{"formula": "Cd1 H4 Pb1", "sg": "P4/mmm", "xc": "SCAN", "electronic DOS in a window of about ±0.2 eV centered on the Fermi energy [states/eV per atom]": 0.085}
{"formula": "Co1 Pd1 Si2", "sg": "P21", "case": "+1% biaxial strain in the (001) plane", "xc": "PBE", "electronic DOS in a window of about ±0.2 eV centered on the Fermi energy [states/eV per atom]": 0.443, "strain energy Es [meV/atom]": 1.450, "mean in-plane normal stress in the tension-positive convention [GPa]": 1.858}
{"formula": "PbSi3C2Ge2", "sg": "P3m1", "xc": "GFN1-xTB (tight binding)", "electronic DOS in a window of about ±0.2 eV centered on the Fermi energy [states/eV per atom]": 0.232}
{"formula": "FeNi", "sg": "R-3m", "xc": "r2SCAN", "electronic DOS in a window of about ±0.2 eV centered on the Fermi energy [states/eV per atom]": 0.816, "average Fermi velocity [10⁵ m/s]": 3.917, "electron spin polarization in an energy window around EF [%]": -67.48, "highest spin magnetic moment among all atomic sites [Bohr magnetons]": 2.822, "experimental value": "FeNi (alloy, Fm-3m): ordered moment = 2.6 μB (for Fe, neutron diffuse scattering)"}
{"formula": "Co6 Ge1 Si1 Ta1", "sg": "P-6", "case": "spins alternating (0001) planes", "xc": "PBEsol", "electronic DOS in a window of about ±0.2 eV centered on the Fermi energy [states/eV per atom]": 1.248, "highest spin magnetic moment among all atomic sites [Bohr magnetons]": 0.000, "ΔE vs. the FM-initialized calculation [meV per Co atom]": 5.33}
{"formula": "SnSbF", "sg": "P-6m2", "case": "at 4 GPa", "xc": "LDA", "electronic DOS in a window of about ±0.2 eV centered on the Fermi energy [states/eV per atom]": 0.432, "average Fermi velocity [10⁵ m/s]": 7.512}
{"formula": "Al2 Fe1 O6 Ru1", "sg": "R3", "xc": "PBEsol", "remark": "doubtful", "electronic DOS in a window of about ±0.2 eV centered on the Fermi energy [states/eV per atom]": 0.745, "electron spin polarization in an energy window around EF [%]": -7.62, "highest spin magnetic moment among all atomic sites [Bohr magnetons]": 3.419}
{"formula": "O6 Re1 W1", "sg": "P4/mmm", "case": "+3% uniaxial strain along [001], other dimensions held", "xc": "PBEsol", "electronic DOS in a window of about ±0.2 eV centered on the Fermi energy [states/eV per atom]": 0.174, "strain energy Es [meV/atom]": 21.70, "uniaxial stress (tension positive) [GPa]": 16.75}
{"formula": "Al4 Ni2 Ti3", "sg": "C222", "xc": "LDA", "electronic DOS in a window of about ±0.2 eV centered on the Fermi energy [states/eV per atom]": 0.850}
{"formula": "Mo1 Se2 V1", "sg": "P-3m1", "xc": "PBE", "remark": "doubtful", "electronic DOS in a window of about ±0.2 eV centered on the Fermi energy [states/eV per atom]": 0.925, "average Fermi velocity [10⁵ m/s]": 3.707}
{"formula": "PbSiGe2", "sg": "P-4m2", "case": "+1% uniaxial strain along [110]", "xc": "PBE", "remark": "doubtful", "electronic DOS in a window of about ±0.2 eV centered on the Fermi energy [states/eV per atom]": 0.090}
{"formula": "B2 V3", "sg": "P4/mbm", "xc": "PBEsol", "electronic DOS in a window of about ±0.2 eV centered on the Fermi energy [states/eV per atom]": 0.365}
{"formula": "Al1 Se3 Y1", "sg": "Pm-3m", "case": "at 2.5 GPa", "xc": "PBE", "electronic DOS in a window of about ±0.2 eV centered on the Fermi energy [states/eV per atom]": 0.210}
{"formula": "Ni1 Pd1", "sg": "P-6m2", "case": "+1.5% biaxial strain in the (10-10) plane", "xc": "PBEsol", "electronic DOS in a window of about ±0.2 eV centered on the Fermi energy [states/eV per atom]": 1.970, "average Fermi velocity [10⁵ m/s]": 2.183, "electron spin polarization in an energy window around EF [%]": -80.78, "highest spin magnetic moment among all atomic sites [Bohr magnetons]": 0.852, "strain energy Es [meV/atom]": 5.132, "mean in-plane normal stress in the tension-positive convention [GPa]": 4.202}
{"formula": "B1 Co1", "sg": "Pnma", "case": "at 2.5 GPa", "xc": "r2SCAN", "remark": "doubtful", "electronic DOS in a window of about ±0.2 eV centered on the Fermi energy [states/eV per atom]": 0.175}
{"formula": "Co3 Fe1 Ni3 Pt1", "sg": "P-4m2", "xc": "BLYP", "electronic DOS in a window of about ±0.2 eV centered on the Fermi energy [states/eV per atom]": 1.097, "electron spin polarization in an energy window around EF [%]": -72.64, "highest spin magnetic moment among all atomic sites [Bohr magnetons]": 2.822}